DFT results

We ran PBEsol on a (10-10)-oriented surface of hexagonal aluminum(III) oxide (Al<sub>2</sub>O<sub>3</sub>) (space group #194) (10.5 Å film) and found that its calculated band gap is 2.54 eV. As measured, bulk Al2O3 (R-3c) has a band gap of 8.8 eV. We ran HSEsol on triclinic GaAlZnSeTe<sub>3</sub> (space group #1) and found that its calculated band gap is 2.08 eV.